Computed values

## GeSiTa (P6$_1$22)
r2SCAN results
shear modulus of elasticity: 135 GPa
Young's modulus: 324 GPa

## Fe$_2$O$_4$Si (R$\bar{3}$)
r2SCAN+U results
shear modulus of elasticity: 22 GPa
Young's modulus: 63 GPa
experiment: Fe2O4Si (Pnma): shear modulus = 50.9 GPa (ultrasonic resonance), Young's modulus = 141 GPa (296 K, from the bulk modulus and Poisson's ratio measured by Chung)

## In$_3$Pt$_2$ (P$\bar{3}$m1)
r2SCAN results
shear modulus of elasticity: 32 GPa
Young's modulus: 89 GPa

## Dy$_5$Lu$_3$Ru$_2$Sn$_2$ (F$\bar{4}$3m)
r2SCAN results
shear modulus of elasticity: 32 GPa
Young's modulus: 82 GPa

## CuS$_6$Ta$_3$ (Cmc2$_1$)
r2SCAN results
shear modulus of elasticity: 35 GPa
Young's modulus: 90 GPa

## BaLa$_5$Te$_8$ (I$\bar{4}$)
r2SCAN+rVV10 results
shear modulus of elasticity: 26 GPa
Young's modulus: 67 GPa

## RbScTe$_2$ (P$\bar{3}$m1)
r2SCAN+rVV10 results
shear modulus of elasticity: 20 GPa
Young's modulus: 51 GPa

## BeMo2O4 (Pnma)
r2SCAN+U results
shear modulus of elasticity: 82 GPa
Young's modulus: 215 GPa